Formula; Symmetry; Case; Functional; Remark; ω_max(Γ) [cm⁻¹]; expt.
ordered In0.75Ga0.25Se; Cm, No. 8; -; PET-OMat-S+D3(BJ) (machine-learned potential); without LO-TO splitting; 250; -
ordered PtS0.5Se0.5; P-6m2, No. 187; -; PBE; without LO-TO splitting; 164; -
NiAs-type MnSe; -; [1-100] axis strained uniaxially by -0.5%; PET-OMat-S (machine-learned potential); without LO-TO splitting; 184; -
Zn3PBi; Pmm2; -; MACE-MPA-0 (machine-learned potential); without LO-TO splitting; 260; -
AlN; P63/mmc, No. 194; -; LDA; without LO-TO splitting; 892; AlN (F-43m): highest zone-centre phonon 646 cm⁻¹ (film, infrared spectroscopic ellipsometry)
ordered In0.5Al0.5Sb; P-4m2, No. 115; under 4 GPa pressure; r2SCAN; without LO-TO splitting; 334; -
CSi; R-3m, No. 166; -; MEAM (force field); without LO-TO splitting; 1522; CSi (3-layer polytype, F-43m): highest zone-centre phonon 795 cm⁻¹ (Raman)
4H-Ge; P63/mmc; -1.5% biaxial strain in the (10-10) plane; r2SCAN; without LO-TO splitting; 308; unstrained Ge (diamond, Fd-3m): highest zone-centre phonon 300.7 cm⁻¹ (single crystal, 298 K, Raman scattering)
Al2NaP; P6222, No. 180; -; PET-OMat-S (machine-learned potential); "doubtful: it relaxed to a cell whose proportions differ from the given one's by over 8%; without LO-TO splitting"; 396; -
WN; P63mc; at 8 GPa; CHGNet 0.3.0 (machine-learned potential); without LO-TO splitting; 526; -
ordered Mg0.5Zn0.5O; P3m1, No. 156; under biaxial strain of +1% in the (0001) plane; rigid-ion Morse (force field); without LO-TO splitting; 630; -
willemite-II N4Si3; I-43d, No. 220; under biaxial strain of -1.5% in the (001) plane; PBEsol; without LO-TO splitting; 936; unstrained N4Si3 (P63/m): highest zone-centre phonon 1047 cm⁻¹ (Raman)
ordered Zn0.25Cd0.75Te; P-43m, No. 215; [110] axis strained uniaxially by -1.2%; PBE; without LO-TO splitting; 199; -
AlGaInP3; P3m1, No. 156; -; GFN1-xTB (tight binding); without LO-TO splitting; 379; -
rock-salt NSc; Fm-3m, No. 225; under biaxial strain of -1% in the (001) plane; PET-OMat-S (machine-learned potential); without LO-TO splitting; 309; NSc (Fm-3m): highest zone-centre phonon 340.7 cm⁻¹ (film, spectroscopic ellipsometry)
O4RuTa; Cmmm, No. 65; -; MACE-MPA-0 (machine-learned potential); without LO-TO splitting; 641; -